rhombohedral TaTi3C2N2 (R-3m, #166) by PBE → volume 10.2 Å3/atom
monoclinic In2Au (P2_1/c, #14) by PBE → volume 25.3 Å3/atom; vs experiment: In2Au (Fm-3m): volume 22.91 Å³/atom (diffraction)
orthorhombic CrTeI (Pmmn, #59) by PBE → volume 34.7 Å3/atom
trigonal Sn3V3CsSb2 (P3m1, #156) by r2SCAN → volume 28.1 Å3/atom